{"formula": "hexagonal LaBr3", "xc": "r2SCAN", "unit-cell edge length a [Å]": 8.072, "c [Å]": 4.508, "experiment": "a = 7.97, c = 4.51 Å (Y(OH)3 type)"}
{"formula": "scheelite-type CaMoO4", "xc": "PBE0", "remark": "the highest of several in any direction", "ω_LO(Γ) [cm⁻¹]": 944}
{"formula": "Pb7Bi4Se13", "sg": "C2/m, #12", "xc": "r2SCAN+D4", "theoretical bandgap energy [eV]": 0.83, "experiment": "band gap = 0.29 eV (monoclinic)"}
{"formula": "CsYZnSe3", "sg": "Cmcm, #63", "xc": "LDA", "theoretical direct band gap [eV]": 1.98, "experiment": "band gap = 2.29 eV ((001) face, optical)"}
{"formula": "iodargyrite (AgI)", "xc": "LDA", "C33 [GPa]": 56.9, "C44 [GPa]": 6.0, "C66 [GPa]": 6.8, "experiment": "C33 = 35.4 GPa (wurtzite, 298 K), C44 = 3.73 GPa (β, single crystal, 298 K, constant electric field), C66 = 3.99 GPa (wurtzite, 298 K)"}
{"formula": "orthorhombic LiGaS2", "xc": "rVV10", "unit-cell edge length a [Å]": 6.586, "lattice parameter b [Å]": 7.863, "c [Å]": 6.293, "experiment": "a = 6.513, b = 7.863, c = 6.218 Å (diffraction, on the paper's own axes)"}
{"formula": "Rh2O3", "sg": "R-3c", "xc": "r2SCAN0", "theoretical direct band gap [eV]": 3.85, "experiment": "Rh2O3 (III, Pbca): band gap = 1.2 eV"}
{"formula": "rock-salt RbI", "case": "r2SCAN+rVV10 optimized structure", "xc": "HSE06", "remark": "on the structure from r²SCAN+rVV10", "ion-clamped dielectric constant": 2.68, "experiment": "electronic permittivity = 2.59"}
{"formula": "CsCl-type TmCd", "sg": "Pm-3m, #221", "xc": "AM05", "average volume per atom [Å^3/atom]": 24.1, "experiment": "volume = 24.21 Å³/atom (diffraction)"}
{"formula": "rock-salt LaS", "sg": "Fm-3m", "xc": "revTPSS", "average volume per atom [Å^3/atom]": 25.2, "experiment": "volume = 25.08 Å³/atom (diffraction)"}
{"formula": "cubic BN", "xc": "vdW-DF-cx", "bulk modulus K [GPa]": 376, "experiment": "bulk modulus = 401 GPa (zincblende, ceramic)"}
{"formula": "NaCl-type YbSe", "xc": "OFR2", "unit-cell edge length a [Å]": 5.737, "experiment": "a = 5.934 Å"}